Calculated properties

* cubic perovskite LaScO<sub>3</sub> [Pm-3m]: DFT-r2SCAN calculated band gap 3.26 eV [experiment: LaScO3 (Pnma): band gap 6.0 eV (onset of optical conductivity)]
* Al2Rh [P4/mmm], +2.25% shear strain between [100] and [001]: RPBE calculated band gap 0.00 eV
* Ba<sub>2</sub>TiSnO<sub>6</sub> (barium titanium tin oxide) [P4/mmm]: DFT-PBEsol calculated band gap 1.87 eV
* ZnSiO<sub>3</sub> [Ibam], -2.25% (001) biaxial strain, out-of-plane dimension fixed: vdW-DF-C09 calculated band gap 3.51 eV
* Cd<sub>3</sub>ZnS<sub>4</sub> (cadmium zinc sulfide) [P-43m], applied [001]–[110] shear of +4.5%: HSE06@PBE calculated band gap 2.21 eV
* Li<sub>8</sub>ZrO<sub>6</sub> (lithium zirconium oxide) [R-3]: optB88-vdW calculated band gap 5.07 eV
* Hf<sub>3</sub>TaSe<sub>7</sub>Te [P3m1]: rVV10 calculated band gap 0.00 eV
* Co-Al compound Co<sub>2</sub>Al<sub>5</sub> [C2/m]: rev-vdW-DF2 calculated band gap 0.00 eV
* Li-Ag compound LiAg<sub>2</sub> [P6/mmm]: DFT (LDA) calculated band gap 0.00 eV
* Al<sub>2</sub>Te<sub>3</sub> (aluminum telluride) [R3]: GW (G0W0 from PBE) calculated band gap 1.49 eV [experiment: Al2Te3 (phase not stated): band gap 2.5 eV]
* SiGe [Pm], -2% uniaxial strain along [001]: HSEsol calculated band gap 0.72 eV [experiment: Si0.5Ge0.5 (alloy, amorphous): optical gap 1.45 eV (film, hydrogenated a-Si,Ge:H, about 50 at.% Ge, glow discharge, Tauc plot)]
* ZrSiO<sub>4</sub> [Cmmm]: r²SCAN+rVV10 calculated band gap 1.97 eV [experiment: ZrSiO4 (I41/amd): band gap 7.1 eV (estimate from synchrotron-excited luminescence spectra)]
* CdMn<sub>2</sub>SnO<sub>6</sub> (cadmium manganese tin oxide) [R3], at the lattice parameters of CoMn<sub>2</sub>SnO<sub>6</sub>: BLYP calculated band gap 0.00 eV
* CrHfCN [Pm], at the lattice parameters of CrTiCN: DFT-PBE calculated band gap 0.00 eV
* MnTi<sub>2</sub>O<sub>4</sub> (manganese titanium oxide) [Fd-3m], +3% uniaxial deformation along [001], cell otherwise fixed: DFT-PBEsol calculated band gap 0.00 eV
* rutile NiF2 [P42/mnm]: HSE03 calculated band gap 5.60 eV [experiment: band gap 9.0 eV]
* Si3Ge2Sn [P3m1], -2% uniaxial strain along [1-100]: DFT-PBE calculated band gap 0.00 eV
* rock-salt NaF [Fm-3m]: PBE+SOC calculated band gap 6.00 eV [experiment: band gap 11.5 eV]
* monoclinic ordered In0.5Al0.5GaS3 [Cm], uniaxially strained by -1.5% along [010]: PBEsol+D3(BJ) calculated band gap 1.44 eV
* Y<sub>4</sub>Sc<sub>2</sub>InGaN<sub>8</sub> [Cm], -3.6% equibiaxial strain in (001): DFT-PBEsol calculated band gap 0.52 eV
* CoCuSi<sub>2</sub> (cobalt copper silicide) [Pmc2<sub>1</sub>], +2% (001) biaxial strain, out-of-plane dimension fixed: WC calculated band gap 0.00 eV
* Sr<sub>2</sub>N (strontium nitride) [R-3m], at the lattice parameters of Ba<sub>2</sub>N: TPSS calculated band gap 0.00 eV
* KLi<sub>2</sub>BN<sub>2</sub> [I4/mmm]: RPBE calculated band gap 3.01 eV
* MnGa<sub>2</sub>SiO<sub>6</sub> [P-6m2], pressure: 3 GPa: DFT-PBEsol calculated band gap 0.00 eV
* gamma-Zn<sub>3</sub>P<sub>2</sub>O<sub>8</sub> [P2<sub>1</sub>/c]: DFT-HSE06 calculated band gap 5.58 eV
* In<sub>3</sub>PAs<sub>2</sub> [Pmm2], -1% equibiaxial strain in (001): DFT-PBEsol calculated band gap 0.00 eV [experiment: unstrained In3PAs2 (alloy, F-43m): band gap 0.7 eV (0 K, transmission edge and photoluminescence)]
* trigonal Mg<sub>3</sub>Sb<sub>2</sub>, -1% equibiaxial strain in (10-10): PW91 (remark: doubtful: so small a gap may close between the k-points) calculated band gap 0.02 eV [experiment: unstrained Mg3Sb2 (hexagonal, P-3m1): band gap 0.82 eV]
* Sn<sub>2</sub>SiGe<sub>7</sub>C<sub>10</sub> [C2], applied [100]–[001] shear of +0.75%: DFT-HSE06 calculated band gap 2.17 eV
* ZrW2TiSi4 [Pmm2], at 8 GPa: DFT (LDA) calculated band gap 0.00 eV
* HfVO<sub>4</sub> (hafnium vanadium oxide) [P-42<sub>1</sub>m], -1% equibiaxial strain in (001): DFT-PBEsol calculated band gap 0.00 eV
* Ag2CuSn [P-6m2]: MS2 calculated band gap 0.00 eV
* KLi<sub>2</sub>AuO<sub>2</sub> (potassium lithium gold oxide) [I4mm]: mBJ calculated band gap 4.00 eV